DFT results

Li2PbNb2O7 [I4/mmm] was studied in PBE, where its cell volume per atom equals 12.2 Å³ per atom. Within PBE+D3, In2GaP3 [Imm2] is found to have a cell volume per atom of 23.9 Å³ per atom. Zn2AsI [P-6m2] (at 0.5 GPa) was studied in rVV10, where its cell volume per atom equals 23.5 Å³ per atom. ordered Hf0.5Ti0.5C [P4/mmm] was studied in PET-MAD-S 1.6 (machine-learned potential), where its cell volume per atom equals 11.4 Å³ per atom. Ga3P2As [P3m1] (+0.75% uniaxial strain along [0001]) was studied in GFN1-xTB (tight binding), where its cell volume per atom equals 23.1 Å³ per atom. Ge2Si [C2/m] (at 8 GPa) was studied in LDA, where its cell volume per atom equals 19.3 Å³ per atom. HfSi2O6 [C2] was studied in PET-OMAD-S (machine-learned potential), where its cell volume per atom equals 15.5 Å³ per atom. Within PBEsol, ScInO3 [P63/mmc] (at 1.5 GPa) is found to have a cell volume per atom of 12.7 Å³ per atom. In5N2P3 [Cm] (-2% isotropic strain within the (11-20) plane) was studied in PBEsol, where its cell volume per atom equals 20.7 Å³ per atom. Within MACE-MPA-0 (machine-learned potential), MgFeTe2 [P-4m2] (remark: not the ground state) is found to have a cell volume per atom of 31.4 Å³ per atom. Within RPBE, SiO2 [P6222] is found to have a cell volume per atom of 14.1 Å³ per atom. In the lab, SiO2 (P6222) shows a volume of 13.23 Å³/atom (diffraction). Within GFN1-xTB (tight binding), Sn2Ge3Si3 [Pm] (+1.2% biaxial strain in the (001) plane) is found to have a cell volume per atom of 25.5 Å³ per atom. LiCuO [I4/mmm] was studied in PBE, where its cell volume per atom equals 11.7 Å³ per atom. When it is measured, the volume is 11.50 Å³/atom (diffraction). KLaTi2O6 [P4/mmm] (P4/mmm atomic arrangement with 67% mixed pairs) was studied in PET-OMAD-S (machine-learned potential), where its cell volume per atom equals 11.9 Å³ per atom. CdSeO4 [Cmcm] was studied in r²SCAN, where its cell volume per atom equals 14.3 Å³ per atom. Within PET-MAD-S 1.6+D3(BJ) (machine-learned potential), InS [C2/m] is found to have a cell volume per atom of 22.8 Å³ per atom. When InS (Pnnm) is measured, the volume is 23.29 Å³/atom (diffraction). beta-Si3N4 (under uniaxial strain of +2.4% in the [11-20] direction) was studied in PBEsol, where its cell volume per atom equals 10.6 Å³ per atom. Measurements on unstrained Si3N4 (P63/m) find a volume of 10.39 Å³/atom (200 K, diffraction). Within PBEsol, ordered Ge0.75Si0.25 [P-4m2] is found to have a cell volume per atom of 22.2 Å³ per atom. Sn3Ge [P3m1] was studied in PET-OMat-S (machine-learned potential), where its cell volume per atom equals 33.4 Å³ per atom. Within PBEsol, Ti3Al5 [Pmmm] (+1% isotropic strain within the (010) plane) is found to have a cell volume per atom of 15.8 Å³ per atom. MnCo3 [Pm-3m] was studied in LDA (remark: doubtful), where its cell volume per atom equals 9.6 Å³ per atom. Within PBE, Cu2SnMoTe6 [R3] is found to have a cell volume per atom of 28.3 Å³ per atom. KLaZr2O6 [P4/mmm] (at 10 GPa) was studied in LDA, where its cell volume per atom equals 12.8 Å³ per atom. Within SevenNet-l3i5 (machine-learned potential), AlBN2 [P3m1] (-2.4% biaxial strain in the (0001) plane) is found to have a cell volume per atom of 8.0 Å³ per atom. Within r²SCAN, RbZn4As3 [P4/mmm] is found to have a cell volume per atom of 22.4 Å³ per atom. Experimentally, it has a volume of 22.52 Å³/atom (200 K, diffraction). HfSiC2 [P3m1] was studied in PBE, where its cell volume per atom equals 13.3 Å³ per atom. Within PBE+D3, In2AlAs2Sb [Imm2] is found to have a cell volume per atom of 29.0 Å³ per atom. GaAlN2 [P3m1] was studied in PBE, where its cell volume per atom equals 11.2 Å³ per atom. Within MACE-MPA-0 (machine-learned potential), SrMgVO4 [I4mm] (at 15 GPa) is found to have a cell volume per atom of 11.5 Å³ per atom. SrAg4AsSb [R3m] (under uniaxial strain of -2.4% in the [0001] direction) was studied in PET-OMAD-S (machine-learned potential), where its cell volume per atom equals 20.9 Å³ per atom. LiAgGa2O4 [P3m1] (under uniaxial strain of -1.2% in the [0001] direction) was studied in PET-OMAD-S+D3(BJ) (machine-learned potential), where its cell volume per atom equals 11.6 Å³ per atom. Within SevenNet-0 (machine-learned potential), awaruite (FeNi3) is found to have a cell volume per atom of 11.0 Å³ per atom. When FeNi3 (Pm-3m) is measured, the volume is 11.14 Å³/atom (diffraction).